Computed values

Calculations on SnGeS3Se in P1 (-1.5% biaxial strain in the (001) plane) with DFT-PBEsol (remark: doubtful) yield a hole mass (harmonic mean over directions) of 0.497 m_e. With DFT-PBE, we obtain for Cs2AuMnCl6 in P-3m1 (at 2 GPa) a magnetic moment of 0.40 μB/atom. Calculations on Cd4P6ICl in C2 (-1.6% biaxial strain in the (010) plane) with DFT (r2SCAN) yield a lattice constant a of 8.060 Å, a lattice constant b of 9.359 Å, a lattice constant c of 7.445 Å, a density of 4.790 g/cm³, a mean distance to the nearest neighbour of 2.424 Å and a shortest distance from P to its first shell of neighbours of 2.182 Å. With DFT-PBE, we obtain for TiMg7 in P-6m2 (-0.75% biaxial strain in the (0001) plane) a magnetic moment of 0.18 μB/atom. Calculations on Hf3SSe5 in P3m1 (at 2 GPa) with PBE+D3(BJ) yield a change in volume of -4.779 %. Calculations on Sn2GeSiO8 in P2/m (-2% biaxial strain in the (001) plane) with DFT-PBEsol yield a lowest optical phonon at the zone centre (negative if imaginary) of 126.1 cm⁻¹, a mean electronic relative permittivity of 4.247 and a long-wavelength refractive index (mean over directions) of 2.061. With CHGNet 0.3.0 (machine-learned potential), we obtain for rutile vanadium dioxide (remark: doubtful: it relaxed to a cell whose proportions differ from the given one's by over 8%) an elastic constant C44 of 58.36 GPa and a Poisson's ratio (Hill average) of 0.366. With DFT-PBE, we obtain for Cs2InYBr6 in Fm-3m (remark: without LO-TO splitting) a highest zone-center phonon of 184 cm-1. With DFT-PBEsol, we obtain for Ba2TiSnO6 in P4/mmm a formation energy of -2.74 eV/atom. Calculations on a 2D slab of Zr2TiS6 (+2.4% uniaxial strain in its plane, at right angles to a shortest lattice vector, other dimensions held) with DFT-PBEsol yield an ionization potential of 6.20 eV. Calculations on NbGeO4 in I-4m2 with DFT-PBE yield a density of states within about 0.2 eV of the Fermi level of 0.388 states/eV per atom. Calculations on InGaSc2N4 in P3m1 with DFT-PBE yield a formation energy of -0.85 eV/atom. Calculations on CuLaAsCl in R3m with DFT-PBE yield a formation energy of -0.89 eV/atom. With DFT-PBEsol, we obtain for Ag (silver) a mean Fermi velocity of 13.84 10⁵ m/s, a shear modulus (Hill average) of 34.01 GPa, a Young's modulus (Hill average) of 92.92 GPa, an elastic constant C11 of 135.9 GPa, an elastic constant C12 of 105.3 GPa and an elastic constant C44 of 57.59 GPa. As measured, Ag (Fm-3m) has a shear modulus of 30.3 GPa (293 K, isotropic aggregate), a Young's modulus of 75.8 GPa (fcc), a C11 of 124 GPa (single crystal, 300 K), a C12 of 91.5 GPa (single crystal, 293 K, ultrasonic) and a C44 of 46 GPa (single crystal, 300 K). Calculations on Al2Ni4NbTi in R-3m with PET-OMat-S (machine-learned potential) yield a volume of 13.1 Å³/atom. Calculations on GaInO3 in P6_3/mmc with DFT-PBE yield a lowest optical phonon at the zone centre (negative if imaginary) of 80.99 cm⁻¹.